Computed values

When NaLuSe2 (space group R-3m) is calculated with optB88-vdW, the volume is 24.6 Å³ per atom.
We ran r2SCAN+D3(BJ) on ordered Bi₂S₁.₅Te₁.₅ (space group No. 10) and found that its volume is 30.6 Å³ per atom.
When GeSi3O8 (space group Immm) is calculated with PBE, the volume is 8.5 Å³ per atom.
When ScTaCl₈ (space group No. 3) is calculated with PBE+D3(BJ), the volume is 26.3 Å³ per atom.
We ran PBE+D3(BJ) on ordered W₀.₂₅Mo₀.₇₅S₁.₅Se₀.₅ (space group No. 6) and found that its volume is 17.9 Å³ per atom.
When ZrZn₃ (space group No. 194) is calculated with PBE, the volume is 16.5 Å³ per atom.
When unstrained WS2 (P63/mmc) is measured, the volume is 17.68 Å³/atom (diffraction). When WS₂ (tungsten disulfide) (space group No. 194) (+1.5% uniaxial strain along [1-100]) is calculated with PBE+D3(BJ), the volume is 17.6 Å³ per atom.
When ordered Cd₀.₇₅Zn₀.₂₅S₀.₅Se₀.₅ (space group No. 156) is calculated with PBEsol+U, the volume is 24.9 Å³ per atom.
When YSc₂N₃ (space group No. 164) is calculated with PET-OMat-S (machine-learned potential), the volume is 12.6 Å³ per atom.
When ScInZn2Al2O8 (space group Pm) (at 3 GPa) is calculated with PBE, the volume is 11.2 Å³ per atom.
When KBSe₂ (space group No. 8) (at 5 GPa) is calculated with PET-OMat-S (machine-learned potential), the volume is 22.2 Å³ per atom.
When TiMo₃N₄ (space group No. 187) is calculated with PBE, the volume is 10.0 Å³ per atom.
When Hf₄MoN₅ (space group No. 166) is calculated with PBE, the volume is 11.4 Å³ per atom.
We ran r2SCAN on La₂In₂N₃F₃ (space group No. 6) and found that its volume is 16.2 Å³ per atom.
We ran PBE on CaPd₂Ge₂ (space group No. 139) and found that its volume is 19.3 Å³ per atom.
In experiments on NbN (P-6m2), the volume is 10.44 Å³/atom (diffraction). When WC-type niobium nitride (space group No. 187) is calculated with LDA, the volume is 10.5 Å³ per atom.